Crystal; Space group; System; Method; Remark; Result; measured
BaGeAs2O8; C2/m; (001) in-plane biaxial strain of +1%, no out-of-plane cell relaxation; SevenNet-l3i5+D3(BJ) (machine-learned potential); -; lowest Γ-point phonon frequency excluding acoustic modes (imaginary reported as negative) 56.60 1/cm; -
La6MoO12; R-3; at 8 GPa; DFT (r2SCAN); -; change in cell volume -5.275 %; -
BaSr2CaSe4; P2/m; ε_[100] = -3%, uniaxial; DD-RSH-CAM; -; calculated lowest direct band-gap energy E_dir 3.467 eV; -
GeHfO4; Cmmm; -; SevenNet-0 (machine-learned potential); -; "Hill shear modulus 106.2 GPa; Young's modulus (Voigt–Reuss–Hill average) 271.9 GPa; νH 0.281; longitudinal sound speed in the polycrystalline material 6.686 km s⁻¹; S-wave velocity of the polycrystalline material 3.693 km s⁻¹; elastic Debye temperature θD 547.5 K"; -
ScAlSb2S6; R3m; -; PET-OMAD-S+D3(BJ) (machine-learned potential); -; lowest Γ-point phonon frequency excluding acoustic modes (imaginary reported as negative) 30.80 1/cm; -
MgAg2GeSe4; I-42m; -; hybrid DFT (HSE06); -; V/N 26 Å³/atom; -
Pb3ZnSTe3; R3m; -; hybrid DFT (HSE06); -; V/N 37 Å³/atom; -
AlN; F-43m; ε_[110] = -1%, uniaxial; HSEsol; -; "calculated lowest direct band-gap energy E_dir 5.649 eV; elastic strain energy 1.104 meV per atom; uniaxial normal stress (compression negative) -3.466 GPa"; AlN (F-43m): smallest direct gap 5.93 eV (film, spectroscopic ellipsometry)
Ga3AlNSb2As; Pm; -; SOGGA11; -; formation enthalpy -0.1 eV per atom; -
CaIrGaSi; R3m; -; hybrid DFT (HSE06); -; calculated VBM–CBM gap 0.0 eV; -
CsK4CuO2Se; P4/mmm; ε = +1.5% along [001], all other strain components zero; hybrid DFT (HSE06); -; calculated lowest direct band-gap energy E_dir 2.545 eV; -
YHfCu; P4/nmm; -; optB88-vdW; -; V/N 22 Å³/atom; -
KInS; Pnma; -; vdW-DF-cx; -; density of states N(E) averaged over approximately EF ± 0.4 eV 0.225 states/eV per atom; -
CaIn2PbI6; R3; -; DFT (r2SCAN); doubtful; conduction-band effective mass 0.84 m₀; -
TiNbNi2Zn2; P-3m1; at 20 GPa; GAM; without LO-TO splitting; highest optical phonon frequency at Γ 368 1/cm; -
Rb2In2SiGe3O12; P1; -; DFT (PBEsol); -; "Hill shear modulus 45.86 GPa; Young's modulus (Voigt–Reuss–Hill average) 118.6 GPa; νH 0.293; longitudinal sound speed in the polycrystalline material 5.539 km s⁻¹; S-wave velocity of the polycrystalline material 2.995 km s⁻¹"; -
SrIr2O6; P-31m; +5.4% shear, axes [11-20] and [1-100]; DFT (PBEsol); -; lowest Γ-point phonon frequency excluding acoustic modes (imaginary reported as negative) 104.5 1/cm; -
YNiGe; P4/nmm; -; DFT (PBEsol); -; "c-axis resistivity scaling figure of merit (ρ0λ) 20.15 10⁻¹⁶ Ω m²; νH 0.285; longitudinal sound speed in the polycrystalline material 4.956 km s⁻¹; S-wave velocity of the polycrystalline material 2.719 km s⁻¹; elastic Debye temperature θD 344.9 K"; -
ZrAuZn; P6_3/mmc; -; DFT (r2SCAN); -; "basal-plane resistivity due to electron-phonon scattering at 300 K 48.14 μΩ cm; c-axis resistivity due to electron-phonon scattering at 300 K 13.98 μΩ cm; total EPC strength λ 0.570; electron mean free path (EMFP) at 300 K 4.690 nm"; -
Hf3VN4; P-6m2; -; DFT (r2SCAN); -; V/N 11 Å³/atom; -
CdGa; P-6m2; -; DFT (PBEsol); -; c-axis resistivity scaling figure of merit (ρ0λ) 8.020 10⁻¹⁶ Ω m²; -
Rb2I2BrCl3; R3m; -; DFT (r2SCAN); -; formation enthalpy -1.3 eV per atom; -
Ta3Ni; Pm-3n; -; hybrid DFT (HSE06); -; density of states N(E) averaged over approximately EF ± 0.2 eV 0.676 states/eV per atom; -
Hg3ZnSeTe3; Pmm2; -; Stillinger-Weber (force field); -; V/N 31 Å³/atom; -